Simulation summary

Compound	Symmetry	Case	experiment	Method	Result
RhSn₂	I4/mcm	-	a = 6.412, c = 5.655 Å (high-temperature form, CuAl2 type (C16), X-ray diffraction); RhSn2 (CoGe2 type): density 9.39 g/cm³ (low-temperature form)	GGA-PBEsol	cell length a 6.402 Å; lattice parameter c 5.673 Å; density ρ 9.723 g cm⁻³; average nearest-neighbor distance 2.786 Å; average nearest-neighbor distance around Sn (CN = 15) 3.215 Å
CsNaPtH2	R3m	-	-	WC	mean atomic volume 26.6 Å^3/atom
CoFCl	P2₁/m	-	-	HSE	net magnetization 1.00 μB per atom
Ba₂ScZrO₆	Fm3̄m	-	-	GGA-PBEsol	mean density of states in a window of roughly ±0.2 eV centred on EF 0.728 states/eV per atom; polycrystalline shear modulus in the Voigt-Reuss-Hill approximation 77.19 GPa; E_Hill 195.9 GPa; C11 274.8 GPa; C12 74.74 GPa; C44 64.84 GPa
Cs₂GeF₆	Fm3̄m	-	-	HSE06@PBE	calculated direct band gap 8.691 eV
Ca3S2Te	P-3m1	-2.25% biaxial strain in the (0001) plane	-	r²SCAN	mean atomic volume 25.3 Å^3/atom
Pd₃Cu	Pmm2	-	-	GGA-PBEsol	Poisson's ratio (Hill) 0.372; longitudinal wave velocity of the polycrystalline aggregate 4.820 km s⁻¹; transverse wave speed cT in a polycrystalline solid 2.172 km s⁻¹; Debye temperature from elastic constants 303.3 K
4H-SnS2	P63mc	+1.5% shear strain between [1-100] and [11-20]	unstrained SnS2 (P-3m1): smallest direct gap 2.88 eV (optical measurement)	r2SCAN+D3(BJ)	calculated direct band gap 1.875 eV